At the r²SCAN+rVV10 level, triclinic F6O12W5 [P1] shows a shear modulus of 19 GPa and a Young's modulus (Y) of 47 GPa.
At the r²SCAN level, Mg2RuAl [P4mm] shows a shear modulus of 56 GPa and a Young's modulus (Y) of 134 GPa.
At the r²SCAN level, monoclinic Cu4Dy2Na2S9Sc2 [C2/m] shows a shear modulus of 33 GPa and a Young's modulus (Y) of 84 GPa.
At the r²SCAN level, rhombohedral CeO16Th6Zr [R-3m] shows a shear modulus of 92 GPa and a Young's modulus (Y) of 239 GPa.
At the r²SCAN+rVV10 level, tetragonal GeHf2Pt2Sn [P-4m2] shows a shear modulus of 72 GPa and a Young's modulus (Y) of 189 GPa.
At the r²SCAN level, BIBO (bismuth triborate) shows a shear modulus of 32 GPa and a Young's modulus (Y) of 79 GPa.
According to r²SCAN+rVV10, tetragonal GeLi2MgSe4 [I-42m] has a shear modulus of 16 GPa and a Young's modulus (Y) of 42 GPa.
At the r²SCAN level, monoclinic sodium niobate (NaNbO3) [Cc] shows a shear modulus of 20 GPa and a Young's modulus (Y) of 53 GPa.
According to r²SCAN+rVV10, orthorhombic NaO8Rb4TaY2 [Cmce] has a shear modulus of 50 GPa and a Young's modulus (Y) of 127 GPa.
According to GGA-PBEsol, Sr4Ag3As4 [P63/mmc] has a shear modulus of 29 GPa and a Young's modulus (Y) of 73 GPa.
At the r²SCAN level, monoclinic HfNaScSe4 [P21/m] shows a shear modulus of 17 GPa and a Young's modulus (Y) of 44 GPa.
According to r²SCAN+rVV10, cubic thallium(I) borohydride (TlBH4) [F-43m] has a shear modulus of 8 GPa and a Young's modulus (Y) of 22 GPa.
At the r²SCAN level, tetragonal Mo3ReSi8 [P4/mmm] shows a shear modulus of 180 GPa and a Young's modulus (Y) of 427 GPa.
According to r²SCAN, rhombohedral Ga2GeLi2Ni2 [R3m] has a shear modulus of 51.9 GPa and a Young's modulus (Y) of 129 GPa.
According to r²SCAN, hexagonal N3Re5V [P63mc] has a shear modulus of 232 GPa and a Young's modulus (Y) of 585 GPa.
At the r²SCAN level, tetragonal C4Cr5 [I4/m] shows a shear modulus of 104 GPa and a Young's modulus (Y) of 264 GPa.
According to r²SCAN, tetragonal LiMnN [P4/mmm] has a shear modulus of 67 GPa and a Young's modulus (Y) of 156 GPa.
According to r²SCAN, C2CuTi3 MAX phase has a shear modulus of 49 GPa and a Young's modulus (Y) of 133 GPa.
According to r²SCAN+rVV10, rhombohedral KLi2Na3Sb2 [R-3m] has a shear modulus of 16 GPa and a Young's modulus (Y) of 40 GPa.
At the r²SCAN level, rhombohedral Al3Ru4 [R-3] shows a shear modulus of 120 GPa and a Young's modulus (Y) of 308 GPa.
According to r²SCAN+rVV10, GeI2 [P-3m1] has a shear modulus of 10 GPa and a Young's modulus (Y) of 26 GPa.
At the r²SCAN+rVV10 level, MnZn7In15Sn8BiSb32 [P1] shows a shear modulus of 20 GPa and a Young's modulus (Y) of 53 GPa.
At the r²SCAN level, olivine-type beryllium aluminate shows a shear modulus of 165 GPa and a Young's modulus (Y) of 402 GPa. As measured, it has a shear modulus of 160 GPa (single crystal, aggregate average of measured single-crystal elastic constants) and a Young's modulus of 470 GPa (chrysoberyl, single crystal, approximate value).
At the r²SCAN level, Al8Mo11ReN24 [C2] shows a shear modulus of 201 GPa and a Young's modulus (Y) of 487 GPa.